DFT results

Ga2ScAlO6 in P1, +1.5% biaxial strain in (100), no Poisson relaxation; LDA; electron effective mass m* 0.34 m_0
BiAlO3 in P63/mmc; PBEsol; ρ_calc 7.377 g/cm^3; average nearest-neighbor distance 1.965 Å; unit-cell edge length a 3.501 Å; unit-cell parameter c 12.05 Å; mean Bi-site bond distance (CN = 6) 2.347 Å [expt.: BiAlO3 (perovskite, R3c): density = 8.201 g/cm³ (from unit-cell volume)]
orthorhombic SrCuO2, -1.5% biaxial strain parallel to (001); PBE (remark: doubtful); average in-plane normal stress (+ tensile, − compressive) -2.921 GPa
CuSe in P4/nmm, +2.4% biaxial strain in (001), no Poisson relaxation; PBE+D3(BJ) (remark: without LO-TO splitting); highest-frequency Γ mode without LO–TO splitting 230 1/cm [expt.: unstrained CuSe (hexagonal CuSe, P63/mmc): highest zone-centre phonon = 262 cm⁻¹ (powder, micro-Raman spectroscopy)]